trigonal SnIn2Pd3Au3 (space group P3m1) by PBE -> volumetric mass density 11.93 g/cm³, average nearest-neighbor distance 2.758 Å, lattice parameter a 4.581 Å, c lattice constant 9.639 Å, mean Pd-site bond distance (CN = 10) 2.949 Å
tetragonal Al10RuTi5 (space group P4mm) by r2SCAN -> lattice parameter a 3.894 Å, c lattice constant 16.30 Å, volumetric mass density 4.100 g/cm³, average nearest-neighbor distance 2.744 Å
monoclinic LiFeP2O7 (lithium iron(III) pyrophosphate) (space group P2_1), no spin by PBE (remark: doubtful) -> energy relative to the ferromagnetically initialized state 1195 meV per Fe atom
MoW3Se6Te2, sheet, +1% uniaxial strain in its plane, at right angles to a shortest lattice vector by PBE (remark: doubtful) -> CBM depth below vacuum 3.41 eV
rhombohedral SrBaO2 (space group R-3m), -4.5% biaxial strain in the (0001) plane, other dimensions held by PBE -> computed energy band gap 2.38 eV
trigonal Zn2CaP2 (space group P-3m1) by PBEsol -> volume 18.6 A^3/atom; vs measured: volume 19.31 Å³/atom (diffraction)
NaNbN2 (space group R-3m), +2% biaxial strain in the (0001) plane by r2SCAN -> perpendicular strain ε_⊥ along the (0001) normal -0.767 %
hexagonal AgCoO2 (silver cobalt oxide) (space group P6_3mc) by PBE -> volume 11.0 A^3/atom
tetragonal Li2ClI (space group P4mm) by PBE+D3(BJ) -> low-frequency dielectric constant 8.9
rhombohedral InAl2ScO6 (space group R3) by MACE-MPA-0 (machine-learned potential) -> volume 10.3 A^3/atom
InS (space group Fm-3m) by LDA (remark: doubtful: it includes the strain energy of another functional's geometry) -> total energy with respect to the P63/mmc structure 59.74 meV atom⁻¹
cubic CoMnSe (space group F-43m) by revPBE -> near-Fermi-level density of states (DOS, window half-width ≈ 0.2 eV) 0.557 states/eV per atom, ⟨v_F⟩ 2.915 10⁵ m/s, spin polarisation in the vicinity of the Fermi level 99.27 %, largest on-site spin moment 3.287 μB
tetragonal LaTaO4 (lanthanum tantalate) (space group P-4m2) by r2SCAN (remark: doubtful: it includes the strain energy of another functional's geometry) -> formation energy per atom -3.20 eV per atom
rhombohedral PbCo3MnSi3 (space group R3) by r2SCAN -> magnetic moment 0.30 μB/atom
Pd2InSb (space group Pmn21) by PET-OMAD-S (machine-learned potential) -> volume 18.9 A^3/atom
TiO2 (space group P6222), -1% biaxial strain in the (10-10) plane by optB88-vdW (remark: doubtful) -> hole conductivity effective mass (directional harmonic mean) 1.719 mₑ; vs measured: unstrained TiO2 (anatase, I41/amd): hole mass 0.8 m_e (298 K)